Computed values

Formula & Symmetry & System & Functional & Remark & Result & measured \\
\hline
CsDyO2 & R-3m & with the lattice vectors of RbDyO2 & r2SCAN & doubtful: the average over energy may be far from the value at the Fermi level itself, and can even change the other way & near-Fermi-level density of states (DOS, window half-width ≈ 0.2 eV) 1.078 states/eV per atom & - \\
In7GaSb5As3 & P3m1 & at 2 GPa & PBEsol+D3(BJ) & - & calculated band gap Eg 0.0 eV & - \\
Ir7Ge3Si & P-6m2 & - & r2SCAN & - & near-Fermi-level density of states (DOS, window half-width ≈ 0.4 eV) 0.502 states/eV per atom & - \\
Co & Pm-3n & - & LDA & - & near-Fermi-level density of states (DOS, window half-width ≈ 0.2 eV) 1.312 states/eV per atom; spin polarisation near the Fermi level -74.91 %; max. atomic spin moment ms 1.653 μ_B & Co (P63/mmc): ordered moment = 1.71 μB (powder, for Co) \\
SrPbSSe & R3m & - & SCAN+rVV10 & - & average electron effective mass 0.25 m₀ & - \\
UAu2Sn & R-3m & uniaxially strained by +2.25% along [1-100] & PBEsol & - & V/N 21 Å³ per atom & unstrained UAu2Sn (Fm-3m): volume = 21.10 Å³/atom (diffraction) \\
HfCuSn & P63/mmc & - & PBEsol & - & ΔEf -0.3 eV atom⁻¹ & - \\
Y4Ni3Pt & P4/mmm & - & MACE-MPA-0 (machine-learned potential) & - & ΔEf -0.6 eV atom⁻¹ & - \\
Pb2STe & P2/m & - & PBEsol & - & configurational energy (C2/m ordering taken as zero) 54.20 meV atom⁻¹ & - \\
HfCo7 & P-6m2 & - & PBEsol & - & C13 138.8 GPa; C33 381.4 GPa; C44 82.73 GPa; max. atomic spin moment ms 1.571 μ_B; νH 0.347; longitudinal sound velocity vl (polycrystalline) 5.353 km/s & - \\
CdZnAsH & R-3m & - & MACE-MPA-0 (machine-learned potential) & - & ΔEf 0.0 eV atom⁻¹ & - \\
LaCoAl4 & Cmcm & - & PBEsol+DMFT & - & highest long-lived on-site d-electron moment in the paramagnetic (PM) phase 0.084 μ_B; largest instantaneous d-shell magnetic moment 1.328 μ_B; effective mass enhancement 1.129 & - \\
Ba2Ca2Hg2AsPBi2 & Cm & - & MACE-MPA-0+D3(BJ) (machine-learned potential) & - & min. optical phonon freq. at Γ (imag. as negative) 37.35 cm-1 & - \\
tetragonal VIr & - & - & PBEsol & - & Debye temperature from elastic constants 418.4 K & - \\
BiTaS4 & Pnna & - & HSE06 & - & calculated minimum direct band gap 0.605 eV; median of the optical transition energies 2.671 eV & - \\
InAl5SbAs5 & Pmm2 & - & mTASK & - & mh* (harmonic average over directions) 0.372 m₀ & - \\